DFT results

Compound	Space group	Case	lab value	Theory	Remark	Atomic volume [Å3/atom]
TaNb$_{4}$P$_{5}$	P-6m2	-1% biaxial strain parallel to (0001)	-	GGA-PBE	-	16
Li$_{2}$TaNbO$_{6}$	R3	-	-	GGA-PBE	-	11
HgZnTe2	R3m	+3% biaxial strain in the (0001) plane	-	rev-vdW-DF2	-	34
Na$_{2}$Mn$_{2}$TeO$_{6}$	C2/m	-	-	PBE+U	-	13
TiZrS$_{4}$	P3m1	ε_[11-20] = +1.5%, uniaxial	-	PBE+D3(BJ)	-	21
Re2AlB2	Cmmm	-	-	GGA-PBEsol	-	11
B11 TiCu	-	ε_[001] = -3%, uniaxial	unstrained TiCu (P4/nmm): volume = 14.22 Å³/atom (diffraction)	PET-OMAD-S (machine-learned potential)	-	14
Cu3S2	P4mm	-	-	GGA-PBEsol	-	15
AgCl	P6$_{3}$mc	-	AgCl (Fm-3m): volume = 21.33 Å³/atom (diffraction)	GFN1-xTB (tight binding)	-	28
Nb$_{3}$AsP$_{2}$	Cm	ordered Cm structure with 50% unlike-atom pairs	-	PET-MAD-S 1.6 (machine-learned potential)	-	16
B2 YZn	-	+2% biaxial strain parallel to (111)	unstrained YZn (Pm-3m): volume = 22.56 Å³/atom (diffraction)	r²SCAN	-	23
TiWAl$_{6}$	P4/mmm	-1.6% biaxial strain parallel to (001)	-	EAM (force field)	doubtful: it relaxed to a cell whose proportions differ from the given one's by over 8%	17
Ga3AlN4	Cm	-	-	r²SCAN	-	11
Sr$_{2}$Mn$_{2}$O$_{5}$	P4/mmm	AFM stacking of FM (100) layers	Sr2Mn2O5 (Pbam): volume = 12.58 Å³/atom (diffraction)	DFT-LDA	-	12
Ta$_{2}$O$_{5}$	Cmmm	ε_[010] = -1%, uniaxial	unstrained Ta2O5 (Pmmm): volume = 12.73 Å³/atom (diffraction)	GGA-PBE	-	14
SnBi2Se4	Fmmm	-	-	PET-MAD-S 1.6 (machine-learned potential)	-	29
NaBiO2	C2/c	-	volume = 15.60 Å³/atom (diffraction)	GGA-PBE	-	16
ZnPbS$_{2}$	P4/nmm	at 2 gigapascals	-	rev-vdW-DF2	-	24
SiO$_{2}$	P1	+1% biaxial strain parallel to (001)	unstrained SiO2 (P1): volume = 14.74 Å³/atom (diffraction)	GGA-PBEsol	-	18
TaC	P6$_{3}$/mmc	-	TaC (Fm-3m): volume = 11.04 Å³/atom (diffraction)	WC	-	13
Fe$_{2}$IrPd$_{3}$Ni$_{2}$	Pmmm	-	-	DFT-LDA	-	12
Cd$_{4}$S$_{2}$TeSe	P4mm	-	-	rVV10	-	25
ZrPtS$_{4}$	P2/m	-3% biaxial strain parallel to (100)	-	rev-vdW-DF2	-	20
La$_{2}$PbTiO$_{6}$	P4/mmm	-	-	MACE-MPA-0 (machine-learned potential)	-	15